Calculated properties

| Crystal | Space group | Method | Result | measured |
|---|---|---|---|---|
| RbKIrF6 | P312 | r2SCAN shifted to the HSE06 gap | zero-frequency electronic refractive index 1.46; optical dielectric constant 2.13; RI at 589 nm 1.48; long-wavelength birefringence 0.016; birefringence Δn at 589 nm 0.021; E_onset (direct absorption, α = 1/μm) 3.32 eV | - |
| UO2(C2O4)·3H2O | P21/c | r2SCAN+SOC | valence-band spin splitting 0.00 meV; valence-band linear Rashba/Dresselhaus spin-splitting coefficient 0.00 eV Å; conduction-band spin splitting Δc 0.00 meV; CB spin-splitting coefficient α 0.00 eV Å | - |
| MgRuGe | I4mm | DFT-r2SCAN | λ at the reflectance dip 600 nm; reflectance at the dip 46 % | - |
| LaNbO4 (lanthanum niobate) | P2/c | DFT-HSE06 | calculated VBM–CBM gap 4.94 eV | LaNbO4 (monoclinic fergusonite, C2/c): band gap = 4.35 eV (powder, UV-vis diffuse reflectance) |